Computed values

Crystal, Symmetry, Functional, Remark, Enthalpy of formation [eV atom⁻¹], experiment
SrNbNO2, P4mm, rSCAN, doubtful: it includes the strain energy of another functional's geometry, -2.56, -
Ba2CaSrTaNbO9, P3m1, N12, doubtful: it includes the strain energy of another functional's geometry, -2.84, -
La3Zn2Sn, P4/mmm, optB88-vdW, doubtful: it includes the strain energy of another functional's geometry, -0.47, -
Sr2Au3Ge, R-3m, DFT (PBEsol), -, -0.58, -
Ag2ZnPbS4, I-4, DFT-LDA, doubtful: it includes the strain energy of another functional's geometry, -0.32, -
Al2Ga2PAs3, Pmm2, MS-B86bl, -, -0.46, -
wurtz-stannite MgCu2SiSe4, -, hybrid DFT (HSE06), -, -0.69, -
Ti3Ta3Si4, Amm2, DFT (r2SCAN), -, -0.77, -
GaAl3N2As2, P3m1, hybrid DFT (HSE06), -, -0.41, -
Mo4WRu3, P4/mmm, hybrid DFT (HSE06), doubtful: it includes the strain energy of another functional's geometry, 0.25, -
ScRhCu4, F-43m, DFT-LDA, -, -0.28, -
Ag2InF5, Immm, DFT-LDA, doubtful: it includes the strain energy of another functional's geometry, -1.81, -
MgNiIn, I4mm, WC, -, -0.11, -
Sr2IrRuFe2Ge4, C222, DFT-LDA, doubtful: it includes the strain energy of another functional's geometry, -0.47, -
Y3NbO7, Cmcm, DFT (r2SCAN), -, -3.63, -
Al3N2P, I-4m2, hybrid DFT (HSE06), -, -0.98, -
Zr4C2SbTe, P-6m2, rVV10, -, -0.82, -
Lu2Ni2Ga, Immm, DFT (PBEsol), -, -0.61, -
CaCd2Zn2Se5, R3m, DFT (PBEsol), -, -0.79, -
YCu, P63/mmc, DFT (PBEsol), -, -0.07, YCu (Pm-3m): formation enthalpy -39 kJ/mol
Na2LaBiTe4, P2/m, vdW-DF2, doubtful: it includes the strain energy of another functional's geometry, -1.00, -
NbCoGe, P4/nmm, BEEF-vdW, -, -0.40, -
Hf2Mn3Fe, R-3m, OFR2, doubtful: it includes the strain energy of another functional's geometry, -0.28, -
BAl4Sb5, Cm, DFT (PBEsol), -, 0.06, -
Mg2GeSiAs4, I-42m, BEEF-vdW, -, -0.22, -
HgBe3S2Te2, P3m1, DFT (PBEsol), -, -0.45, -
Ga4BiSb3, I4mm, vdW-DF-cx, doubtful: it includes the strain energy of another functional's geometry, 0.05, -
PbTiSe3, P-1, PET-MAD-S 1.6 (machine-learned potential), -, -0.96, -
Li4AuI2Cl, P2/m, PBEsol+D3, -, -1.26, -
In5AlP4As2, P3m1, rVV10, doubtful: it includes the strain energy of another functional's geometry, -0.24, -
Rh2Cu3Al3, P-62m, SevenNet-l3i5 (machine-learned potential), -, -0.49, -
chalcopyrite AgInS2, I-42d, TM, -, -0.40, -